Calculated properties

PBE predicts that O₅WZr in No. 107 (constrained to the TiWO₅ lattice) has a calculated band gap of 1.59 eV. PBE+U predicts that Ba₃MoNi₂O₉ in No. 194 has a ΔHf of -2.25 eV/atom. PBEsol gives CdZnSe2 in R-3m (remark: without LO-TO splitting) a maximum zone-center phonon frequency (no LO-TO splitting) of 166 cm⁻¹. r2SCAN predicts that Nb4AsP3 in Pmm2 (-2% biaxial strain in the (001) plane) has a density of states N(E) averaged over approximately EF ± 0.2 eV of 0.150 states/eV per atom, an energy difference ΔE with respect to the unstrained lattice of 15.89 meV atom⁻¹ and an average in-plane normal stress (+ tensile, − compressive) of -7.684 GPa. r2SCAN gives phi-AgIn2 in I4/mcm (+1.6% biaxial strain in the (001) plane, other dimensions held) (remark: doubtful: the k-mesh, or the interpolation on it, may be too coarse) a shortest Ag–neighbor distance in the first coordination shell of 2.870 angstrom and a largest Ag–ligand distance in the first coordination shell of 3.001 angstrom. PBEsol gives zinc-blende scandium nitride (remark: doubtful) a harmonic mean of the directional hole effective masses of 1.645 m_0. PET-MAD-S 1.6 (machine-learned potential) predicts that Ti3W3Al2C4 in P-3m1 (-1.5% biaxial strain in the (10-10) plane) has a volume per atom of 12.1 Å3/atom. PET-MAD-S 1.6 (machine-learned potential) gives rock-salt CdTe in Fm-3m a ΔHf of -0.42 eV/atom. Measurements on CdTe (F-43m) find a formation enthalpy of -100 kJ/mol, or -0.5182 eV/atom (metal solution calorimetry). PET-MAD-S 1.6 (machine-learned potential) predicts that HgZnTe2 in R3m has a K0 of 43 GPa. PBE+D3(BJ) gives PbGeO₃ (lead metagermanate) in No. 63 a volume per atom of 12.4 Å3/atom. Experiment gives PbGeO3 (R-3) a volume of 17.08 Å³/atom (293 K, diffraction). MACE-MPA-0+D3(BJ) (machine-learned potential) predicts that Sc2InAlN4 in P2/m has a ΔHf of -1.29 eV/atom. HSE06@PBE gives Ca₂LaO₆Ru in No. 148 (constrained to the Ba₂LaRuO₆ lattice) a net magnetic moment μ of 0.30 μB per atom.